r2SCAN gives a neutral vacancy on the Al sublattice (V_Al) (site 2 of 3) in InGaAl₃P₅ (P1) (40-atom simulation cell) a calculated widest gap near the Fermi level of 1.163 eV and a calculated gap between filled and empty levels of 0.245 eV. HSE06+D3(BJ) predicts that zirconium replacing hafnium (Zr$_\text{Hf}$) (site 3 of 4) in Hf$_{4}$SSe$_{7}$ (Pm) (sublattice concentration 1/8) has a calculated widest gap near the Fermi level of 1.147 eV and a calculated gap between filled and empty levels of 1.147 eV. HISS gives ZnFePO$_{5}$ (P$\bar{1}$) a calculated widest gap near the Fermi level of 4.464 eV, a calculated gap between filled and empty levels of 4.464 eV and a largest spin moment on one atom of 4.172 μB. r2SCAN gives antimony replacing sulfur (Sb$_\text{S}$) in NaHS (R3m) (sublattice concentration 1/12) a calculated widest gap near the Fermi level of 2.360 eV and a calculated gap between filled and empty levels of 0.000 eV. PBEsol gives sulfur replacing oxygen (S$_\text{O}$) in Rb$_{2}$OsO$_{2}$F$_{4}$ (C2/m) (sublattice concentration 1/8) (remark: doubtful) a calculated widest gap near the Fermi level of 1.286 eV. LDA predicts that arsenic replacing sulfur (As$_\text{S}$) (site 1 of 3) in wurtz-stannite Cu$_{2}$CdSiS$_{4}$ (sublattice concentration 1/16) has a calculated widest gap near the Fermi level of 0.798 eV and a calculated gap between filled and empty levels of 0.000 eV. In experiments on undoped Cu2CdSiS4 (Pmn21), the optical gap is 2.52 eV (at an unstated temperature, by diffuse reflectance spectroscopy). r2SCAN gives B substituting for Ge in SrCu2GeSe4 (Ama2) (1 in 4) a calculated widest gap near the Fermi level of 1.006 eV and a calculated gap between filled and empty levels of 0.000 eV. HSE06 predicts that carbon replacing nitrogen (C$_\text{N}$) (next to 6 Y) in YScN$_{2}$ (P$\bar{3}$m1) (sublattice concentration 1/24) (remark: doubtful: the run may have ended in a false, metastable or unconverged electronic or spin state) has a calculated widest gap near the Fermi level of 0.458 eV, a calculated gap between filled and empty levels of 0.000 eV, a net spin moment of the cell of 0.000 μB and a largest spin moment on one atom of 0.000 μB. HISS predicts that bismuth replacing vanadium (Bi$_\text{V}$) in Rb$_{2}$VAs$_{2}$ (Ibam) (sublattice concentration 1/6) (remark: doubtful) has a calculated widest gap near the Fermi level of 0.737 eV. LDA gives manganese replacing iron (Mn$_\text{Fe}$) (site 1 of 2) in β-FeSi$_{2}$ (sublattice concentration 1/8) a calculated widest gap near the Fermi level of 0.549 eV and a calculated gap between filled and empty levels of 0.000 eV. Experiment gives undoped FeSi2 (beta (orthorhombic), Cmce) a band gap of 0.81 eV (single crystal, 70 K, optical transmission). HSE06 predicts that Sn substituting for Al (3-fold site) in YAl3C3 (P63/mmc) (1 in 18) has a calculated widest gap near the Fermi level of 0.533 eV and a calculated gap between filled and empty levels of 0.000 eV. HSE06 gives germanium replacing antimony (Ge$_\text{Sb}$) (8-fold site) in BaCaZnSb$_{2}$ (Cmc2$_{1}$) (sublattice concentration 1/12) (remark: doubtful: the k-mesh, or the interpolation on it, may be too coarse) a calculated widest gap near the Fermi level of 0.326 eV. optPBE-vdW predicts that titanium replacing tin (Ti$_\text{Sn}$) in HfSnS$_{4}$ (C2/m) (sublattice concentration 1/6) has a calculated widest gap near the Fermi level of 0.331 eV and a calculated gap between filled and empty levels of 0.331 eV. MGGAC predicts that a neutral missing silver atom (v$_\text{Ag}$) in CsMgAgSe$_{2}$ (C2/m) (30-site supercell) has a calculated widest gap near the Fermi level of 2.170 eV and a calculated gap between filled and empty levels of 0.798 eV. r2SCAN predicts that C substituting for N (site 1 of 4) in ScIn7N8 (C2/m) (1 in 16) (remark: doubtful) has a calculated widest gap near the Fermi level of 0.388 eV. DD-r2SCANH predicts that a neutral missing sulfur atom (v$_\text{S}$) in Cd$_{2}$OS (Pnma) (32-site supercell) has a calculated widest gap near the Fermi level of 1.181 eV and a calculated gap between filled and empty levels of 1.181 eV. mTASK predicts that MgC$_{2}$ (P4$_{2}$/mnm) has a calculated widest gap near the Fermi level of 3.655 eV and a calculated gap between filled and empty levels of 3.655 eV. r2SCAN0 gives selenium replacing bromine (Se$_\text{Br}$) (site 2 of 2) in Fr$_{5}$AuBr$_{4}$ (Fmmm) (sublattice concentration 1/12) (remark: doubtful) a calculated widest gap near the Fermi level of 1.787 eV. HSE06 gives LiFeAs2O7 (C2) a calculated widest gap near the Fermi level of 3.650 eV, a calculated gap between filled and empty levels of 3.650 eV and a largest spin moment on one atom of 4.262 μB. Experiment gives it an ordered moment of 4.28 μB (for Fe, incommensurate spiral structure, neutron powder diffraction). HSE06 gives lanthanum replacing actinium (La$_\text{Ac}$) in K$_{2}$AcBiSe$_{4}$ (P2/m) (sublattice concentration 1/4) a calculated widest gap near the Fermi level of 2.379 eV and a calculated gap between filled and empty levels of 2.379 eV. HSE06 predicts that AuCoS2 (R-3m) has a calculated widest gap near the Fermi level of 1.250 eV and a calculated gap between filled and empty levels of 1.250 eV. LDA gives Rb$_{3}$TeF (Pm$\bar{3}$m) a calculated widest gap near the Fermi level of 1.838 eV and a calculated gap between filled and empty levels of 1.838 eV. LDA predicts that bromine replacing tellurium (Br$_\text{Te}$) (site 1 of 4) in MgCd$_{4}$SeTe$_{4}$ (Cm) (sublattice concentration 1/12) has a calculated widest gap near the Fermi level of 0.648 eV and a calculated gap between filled and empty levels of 0.000 eV. optB88-vdW predicts that Mn substituting for Sn in Sr2SnO4 (Cmce) (1 in 4) has a calculated widest gap near the Fermi level of 2.039 eV and a calculated gap between filled and empty levels of 2.039 eV. In experiments on undoped Sr2SnO4 (Cmce), the optical gap is 4.6 eV (roughly, at an unstated temperature, by optical absorption).